scandium tantalate (ScTaO4) (space group P-4m2)
functional: GGA-PBE
remark: doubtful: it includes the strain energy of another functional's geometry
formation energy from the elements: -3.10 eV/atom

Ni2CoWSi8 (space group P2/m)
functional: GGA-PBE
average distance from the W site to its 8 nearest neighbors: 2.523 angstrom

Cr2YLaO6 (space group R3), +2% [0001] uniaxial strain
functional: GGA-PBE
maximum local spin moment: 2.630 μB
total energy per atom referenced to zero strain: 0.307 meV atom⁻¹
σ (uniaxial, tension positive): 1.123 GPa

Ta2LiCsO6 (space group Pmm2)
functional: GW (G0W0@PBE)
calculated smallest direct gap: 5.583 eV

YSeH (space group P-6m2), +2.4% [11-20] uniaxial strain
functional: PET-OMAD-S+D3(BJ) (machine-learned potential)
total energy per atom referenced to zero strain: 4.521 meV atom⁻¹
σ (uniaxial, tension positive): 3.759 GPa

Pb2Ni3S2 (space group R-3m), -1% biaxial strain parallel to (0001)
functional: r²SCAN
out-of-plane strain ε⊥ for the (0001) orientation: 0.933 %

Al2FeLa3O9 (space group P4/mmm), -1% [001] uniaxial strain
functional: PET-OMat-S (machine-learned potential)
V/N: 11.2 Å^3/atom

MoZrC2 (space group R-3m), ε = -3.6% along [0001], all other strain components zero
functional: GGA-PBE
mean distance to the closest neighbouring atom: 2.210 angstrom
minimum first-shell coordination distance d_min of Zr: 2.274 angstrom
maximum first-shell Zr–neighbour separation r_max: 2.274 angstrom

ordered Ge0.125Si0.875 (space group R3m), -2% biaxial strain parallel to (0001)
functional: LDA
lattice parameter a: 3.769 angstrom
length of lattice vector c: 37.99 angstrom
density ρ: 2.870 g/cm3
mean distance to the closest neighbouring atom: 2.324 angstrom
minimum first-shell coordination distance d_min of Ge: 2.336 angstrom
maximum first-shell Ge–neighbour separation r_max: 2.380 angstrom

tungsten tetraboride (WB4) (space group Immm), -1.5% biaxial strain parallel to (001)
functional: GGA-PBEsol
DOS within ~0.2 eV of EF: 0.086 states/eV per atom
total energy per atom referenced to zero strain: 8.497 meV atom⁻¹
average in-plane stress (σxx + σyy)/2 (tensile > 0): -11.07 GPa

titanium mononitride (TiN)
functional: RPBE
bulk elastic modulus: 262 GPa
observed: bulk modulus = 270 GPa (polycrystal, 298 K)

calcite-type nickel(II) carbonate
functional: GGA-PBEsol
remark: not the ground state
maximum local spin moment: 1.590 μB
observed: ordered moment = 1.9 μB (for Ni, at 4.5 K, by neutron diffraction, on a powder)